Calculations on HfZrW2Mo2 [Imm2] with r2SCAN meta-GGA yield an average volume per atom of 18.2 Å³/atom.

Calculations on CNbSiV [R3m, rhombohedral] with DFT (PBEsol) yield an electronic DOS in a window of about ±0.2 eV centered on the Fermi energy of 0.908 states/eV per atom and an average v_F of 3.482 10⁵ m/s.

Measurements on Pd (Fm-3m) find a shear modulus of 44.1 GPa (polycrystal, 293 K), a Young's modulus of 113 GPa (291 K), a C11 of 221 GPa (fcc, single crystal) and a C12 of 176 GPa (cubic, single crystal, 298 K, adiabatic). With LAK, we obtain for Pd [Fm-3m] an electronic DOS in a window of about ±0.2 eV centered on the Fermi energy of 2.193 states/eV per atom, an average v_F of 2.591 10⁵ m/s, a polycrystalline shear modulus in the Voigt-Reuss-Hill approximation of 26.11 GPa, a Hill-averaged Young's modulus of 73.41 GPa, an elastic constant C11 of 145.1 GPa and an elastic constant C12 of 122.9 GPa.

With optB86b-vdW+U, we obtain for HgGaO2 [P4mm] an electronic DOS in a window of about ±0.2 eV centered on the Fermi energy of 0.372 states/eV per atom and an average v_F of 4.183 10⁵ m/s.

With PET-OMAD-S (machine-learned potential), we obtain for Li2NaGa2 [I4/mmm] an incompressibility of 24 GPa.

In experiments on unstrained Cr2Se3 (M (monoclinic, I2/m), C2/m), the density is 5.8 g/cm³. In experiments on unstrained Cr2Se3 (R-3), a = 6.25, c = 17.28 Å (diffraction). With DFT (PBEsol), we obtain for Cr2Se3 [R-3, rhombohedral] (+2.25% uniaxial deformation along [0001]) a unit cell dimension a of 6.096 Å, a c-axis lattice parameter of 17.31 Å, a calculated density of 6.095 g/cm^3, an average nearest-neighbor distance of 2.488 Å, a minimum first-shell coordination distance d_min of Se of 2.486 Å and a d_max from Se to its first coordination shell of 2.501 Å.

Calculations on N8Si3Zr3 [P-6, hexagonal] with DFT (PBEsol) (remark: without LO-TO splitting) yield a highest phonon wavenumber at q = 0 (without LO–TO splitting) of 950 cm-1.

With DFT (PBE), we obtain for Ge3HoNi8 [C2/c, monoclinic] a formation energy of -0.40 eV/atom.

With DFT (PBE), we obtain for CGaRu3 [Pm-3m, cubic] (in the ZrRu3C lattice) an average nearest-neighbor distance of 2.213 Å and an avg. NN distance at the Ga site (12 neighbors) of 2.891 Å.

Calculations on CdO2Sn [P4/nmm, tetragonal] with rev-vdW-DF2 yield a directionally averaged hole effective mass (harmonic mean) of 0.812 m_e.

Calculations on Cd3S4Zn [Pm, monoclinic] with r2SCAN meta-GGA yield a formation energy of -0.83 eV/atom.

Calculations on WMoCo6 [P4/mmm] with PET-OMat-S (machine-learned potential) yield a polycrystalline shear modulus in the Voigt-Reuss-Hill approximation of 123.8 GPa, a Hill-averaged Young's modulus of 318.4 GPa, an elastic constant C11 of 360.5 GPa, an elastic constant C12 of 191.5 GPa, an elastic constant C13 of 190.4 GPa and an elastic constant C33 of 359.5 GPa.

With PBE+D3(BJ), we obtain for InGa3TeSe3 [P3m1] a unit cell dimension a of 3.918 Å, a c-axis lattice parameter of 16.22 Å, a calculated density of 5.300 g/cm^3, an average nearest-neighbor distance of 2.542 Å, a minimum first-shell coordination distance d_min of Te of 2.634 Å and a d_max from Te to its first coordination shell of 2.634 Å.

Calculations on Hf2NbO8V [Cmm2, orthorhombic] (-1% uniaxial deformation along [100]) with DFT (PBEsol) yield a computed energy band gap of 0.00 eV.

Calculations on Ag3Ni3Sn2 [Pm, monoclinic] with DFT (PBE) yield an electronic DOS in a window of about ±0.2 eV centered on the Fermi energy of 0.552 states/eV per atom.

With PW91+U, we obtain for Li4ZrTiSi2O10 [P4mm] (-2.4% biaxial strain in the (001) plane) a conduction-band effective mass of 1.83 m_e.